Simulation summary

When InP (F-43m) is measured, the volume is 25.03 Å³/atom (diffraction). When rock-salt indium monophosphide (Fm-3m) is calculated with GGA-PBE, the volume per atom is 21.2 Å³ per atom.

When BaPbTi2O6 (P4/mmm) (-2.25% biaxial strain in the (001) plane) is calculated with GGA-PBEsol, the volume per atom is 12.0 Å³ per atom.

When Ni2MnFe3B6 (Amm2) is calculated with MACE-MPA-0 (machine-learned potential), the volume per atom is 7.8 Å³ per atom.

When TaVSe4 (P-6m2) is calculated with PBE+D3(BJ), the volume per atom is 20.4 Å³ per atom.

We ran MACE-MPA-0 (machine-learned potential) on MgZnO2 (R-3m) (-1% uniaxial strain along [0001]) and found that its volume per atom is 9.9 Å³ per atom.

When Pb8Se7Te (C2/m) (-1% (100) biaxial strain) is calculated with GGA-PBEsol, the volume per atom is 28.6 Å³ per atom.

In the lab, AlPO4 (P3221) shows a volume of 12.88 Å³/atom (298 K, diffraction). When aluminium orthophosphate (P63mc) is calculated with PET-OMAD-S (machine-learned potential), the volume per atom is 17.8 Å³ per atom.

When Co9Mo (P-6m2) is calculated with GGA-PBEsol, the volume per atom is 10.9 Å³ per atom.

We ran PET-OMat-S (machine-learned potential) on CdZn2O3 (Cm) (+2.25% uniaxial strain along [100]) and found that its volume per atom is 13.9 Å³ per atom.

We ran PET-OMAD-S (machine-learned potential) on Al2Cu5Rh (R-3m) and found that its volume per atom is 12.2 Å³ per atom.

Measurements on LaPt5 (P6/mmm) find a volume of 18.42 Å³/atom (diffraction). When LaPt5 (P6/mmm) is calculated with GGA-PBE, the volume per atom is 19.0 Å³ per atom.

We ran GGA-PBEsol on YSc4In3N8 (Pm) (+2% biaxial strain in the (001) plane) and found that its volume per atom is 12.5 Å³ per atom.

When B1 tin monocarbide is calculated with GGA-PBEsol, the volume per atom is 13.3 Å³ per atom.

Experimentally, Li (Fm-3m) has a volume of 21.35 Å³/atom (diffraction). We ran GGA-PBEsol on Li (Fm-3m) and found that its volume per atom is 20.4 Å³ per atom.

When niobium monophosphide (I41md) is calculated with LAK, the volume per atom is 16.3 Å³ per atom.

We ran rigid-ion Morse (force field) on Mg3Ti2O7 (Cmc21) and found that its volume per atom is 10.3 Å³ per atom.

When AlGaInAs3 (Cm) is calculated with GFN1-xTB (tight binding), the volume per atom is 23.5 Å³ per atom.

When zirconium titanate (I-4m2) is calculated with LDA, the volume per atom is 12.5 Å³ per atom.

We ran PW91 on ZnPtZr4 (C2/m) (-1% (001) biaxial strain) and found that its volume per atom is 20.0 Å³ per atom.

When Ru3WO8 (Pmmm) (+1% (001) biaxial strain) is calculated with PET-MAD-S 1.6 (machine-learned potential), the volume per atom is 10.8 Å³ per atom.

Measurements on CuAl (C2/m) find a volume of 14.03 Å³/atom (diffraction). When CuAl (P-6m2) is calculated with GGA-PBE, the volume per atom is 13.8 Å³ per atom.

When half-Heusler PtHfGe is calculated with PET-MAD-S 1.6 (machine-learned potential), the volume per atom is 19.1 Å³ per atom.

When Sn2InCuO6 (Pmm2) (-2.4% strain applied along the [001] axis) is calculated with MACE-MPA-0 (machine-learned potential), the volume per atom is 14.4 Å³ per atom.

We ran r²SCAN on Zn8S5Se3 (P3m1) (+1% biaxial strain in the (0001) plane) and found that its volume per atom is 21.0 Å³ per atom.

As measured, unstrained SrTiO3 (Pm-3m) has a volume of 11.91 Å³/atom (diffraction). We ran MACE-MPA-0 (machine-learned potential) on cubic strontium titanium trioxide (Pm-3m) (-1.5% strain applied along the [111] axis) and found that its volume per atom is 12.2 Å³ per atom.

As measured, unstrained RuAl (Pm-3m) has a volume of 13.39 Å³/atom (diffraction). We ran GGA-PBE on B2 RuAl (Pm-3m) (-3% strain applied along the [111] axis) and found that its volume per atom is 13.4 Å³ per atom.

Experiment gives Pt (Fm-3m) a volume of 15.08 Å³/atom (diffraction). We ran GGA-PBE on platinum and found that its volume per atom is 15.7 Å³ per atom.

We ran GGA-PBE on Ni4CoSi10 (C2/m) (-1.5% strain applied along the [010] axis) and found that its volume per atom is 13.2 Å³ per atom.

We ran GGA-PBEsol on Zn3Bi2 (Pn-3m) (at 1.5 GPa) and found that its volume per atom is 25.9 Å³ per atom.

When Sn3CO8 (Cmmm) is calculated with SevenNet-l3i5 (machine-learned potential), the volume per atom is 11.5 Å³ per atom.

When Sn2Hf2S7Se (Cm) (+2% strain applied along the [001] axis) is calculated with r²SCAN, the volume per atom is 24.1 Å³ per atom.

When RuRe (R-3m) is calculated with GGA-PBE, the volume per atom is 14.4 Å³ per atom.